* LaSO in Cmce, No. 64, [100]–[001] shear strain: +3.6%: GGA-PBEsol lowest optical phonon at the zone centre (negative if imaginary) 59.84 cm⁻¹, mean electronic relative permittivity 6.074, long-wavelength refractive index (mean over directions) 2.465
* AlCdAsTe in R3m, No. 160, cell parameters taken from CdAlSbTe: HSE12 theoretical band gap 0.86 eV
* ordered Mg$_{0.25}$Cd$_{0.75}$S in R3m, No. 160: GW (G0W0@r²SCAN) theoretical smallest direct gap 2.592 eV
* cubic CaSiO$_3$ perovskite in Pm$\bar{3}$m, No. 221: WC volume 9.1 Å³/atom; vs experimental value: CaSiO3 (P-1): volume = 12.56 Å³/atom (diffraction)
* RbAgC2 in P42/mmc, on the lattice of CsAgC2: r2SCAN meta-GGA onset of strong absorption (10 per μm) 3.252 eV, reflectance at 589 nm 9.973 %, refractive index at 589 nm 1.923, extinction coefficient at 589 nm 0.000, refractive index at 193 nm 1.550, extinction coefficient at 193 nm 0.526
* chromium tungsten nitride CrWN$_2$ in R3m, No. 160, two-up, one-down spin sequence: r²SCAN-L (remark: doubtful: it includes the strain energy of another functional's geometry) energy relative to the parallel start -182.8 meV per Cr atom
* ordered Mg$_{0.125}$Cd$_{0.875}$Te in I$\bar{4}$2m, No. 121: GGA-PBEsol theoretical band gap 0.85 eV
* Rh$_2$VAl intermetallic in Fm$\bar{3}$m, No. 225: MVS net moment 0.46 μB/atom
* Rb$_2$KAu$_3$Bi$_2$ intermetallic in R$\bar{3}$m, No. 166: PET-OMat-S (machine-learned potential) (remark: without LO-TO splitting) top optical phonon 149 cm-1
* Mn$_4$OsGa intermetallic in C2/m, No. 12: GGA-PBEsol (remark: doubtful) density 10.94 g/cm³, mean distance to the nearest neighbour 2.511 Å, lattice constant a 8.213 Å, lattice constant b 3.679 Å, lattice constant c 5.101 Å, β of the conventional cell 109.2 °
* Sc$_3$Ru$_2$Ga intermetallic in P4/mmm, No. 123, -1% equibiaxial strain in (001): HSE06 hybrid DFT theoretical band gap 0.00 eV
* cadmium manganese selenide CdMnSe$_2$ in R3m, No. 160: rSCAN (remark: not the ground state) largest spin moment on one atom 4.445 μB
* UAg$_2$ intermetallic in Cmcm, No. 63: r2SCAN meta-GGA (remark: doubtful: it includes the strain energy of another functional's geometry) energy of formation 0.26 eV/atom
* Hf$_8$Mo intermetallic in I4/mmm, No. 139: SevenNet-l3i5 (machine-learned potential) energy of formation 0.03 eV/atom
* gallium cobalt fluoride GaCoF$_6$ in R$\bar{3}$, No. 148, -0.75% [0001] uniaxial strain: r2SCAN meta-GGA (remark: doubtful: the run may have ended in a false, metastable or unconverged electronic or spin state) density of states within about 0.2 eV of the Fermi level 0.648 states/eV per atom
* Cs2TaSBr5 in I4mm: TPSS theoretical smallest direct gap 2.025 eV